* LiNbOsSn [F-43m]: r2SCAN calculated minimum direct band gap 1.554 eV
* In1 N1 Sc2 Zn1 [P4/mmm, no. 123]: HSE06 calculated bandgap 0.00 eV
* BeH2 [I-42d], -3.6% uniaxial strain along [100]: optB86b-vdW V/N 7.7 Å3/atom [lab value: unstrained BeH2 (Ibam): volume 8.09 Å³/atom (diffraction)]
* Ga [Cmcm, no. 63], under 12 GPa: LDA (remark: without LO-TO splitting) highest phonon wavenumber at q = 0 (without LO–TO splitting) 236 cm^-1 [lab value: Ga (Cmce) at ambient pressure: highest zone-centre phonon 246 cm⁻¹ (Raman scattering)]
* Ga1 Se1 [C2/m, no. 12]: DD-PBE0 calculated bandgap 2.16 eV [lab value: Ga1 Se1 (layered): band gap 2.05 eV]
* Hf1 La2 O7 Zr1 [Cm, no. 8]: LDA calculated bandgap 3.94 eV
* Au1 La1 N1 [P4/nmm, no. 129]: PBEsol calculated bandgap 0.00 eV
* Cd2 S4 Se1 Zn3 [R3m, no. 160]: r2SCAN (remark: doubtful) lattice contribution to the c-axis thermal conductivity at 300 K 4.589 W m-1 K-1
* LaB2C2 [I4/mcm], on the lattice of YB2C2: r2SCAN DOS within ~0.2 eV of EF 0.155 states/eV per atom
* Cu2 In1 Ni2 Sn1 [I4mm, no. 107]: LDA (remark: doubtful: it includes the strain energy of another functional's geometry) ΔHf -0.09 eV atom⁻¹
* graphite (C) [P6₃/mmc, no. 194], under +3.6% shear between [112̄0] and [0001]: GFN1-xTB (tight binding) strain energy 0.037 meV/atom, shear component of the stress tensor 0.045 GPa
* C1 Ge11 [P3m1, no. 156]: r2SCAN+SOC ΔHf 0.25 eV atom⁻¹
* stannite-type Cu₂ZnSiTe₄: HSE06 calculated bandgap 1.11 eV [lab value: band gap 1.47 eV (tetragonal)]
* As1 Bi1 O4 [Pbcn, no. 60]: r2SCAN ΔHf -1.42 eV atom⁻¹ [lab value: As1 Bi1 O4 (phase not stated): formation enthalpy -795.21 kJ/mol (298.15 K)]
* CaLa2Ga3 [P4/mmm]: r2SCAN ΔHf -0.57 eV atom⁻¹
* Ba1 Ni1 O6 Rh1 Sr1 [F4̄3m, no. 216]: AM05 (remark: doubtful: the run may have ended in a false, metastable or unconverged electronic or spin state) DOS within ~0.2 eV of EF 1.232 states/eV per atom, max. atomic spin moment ms 0.003 Bohr magnetons
* IrN2 [Pnnm]: SCAN+rVV10 DOS within ~0.2 eV of EF 0.353 states/eV per atom
* YIn2GaN4 [P-42m]: PBEsol (remark: doubtful) one-third of the trace of the high-frequency dielectric tensor 7.625, n_avg (long-wavelength limit, mean over directions) 2.761
* Cu1 Ni1 Rh1 Ti1 [Pmmm, no. 47], keeping the HfRhNiCu lattice: PBEsol calculated bandgap 0.00 eV
* Be1 Cd1 S4 Zn2 [R3m, no. 160]: WC calculated bandgap 1.58 eV
* BeMg3S2Se2 [R3m]: PBEsol ΔHf -1.17 eV atom⁻¹
* Pt1 Se6 Sn2 [R3̄, no. 148]: r2SCAN+D3(BJ) bulk modulus B0 35 GPa
* As1 Br1 Te1 [P6₃mc, no. 186]: LDA wavenumber of the lowest-lying optical phonon at the Brillouin zone centre (negative if imaginary) 26.80 cm^-1
* Ag3 Ca1 Ge1 [P4mm, no. 99]: HSE06 ΔHf -0.17 eV atom⁻¹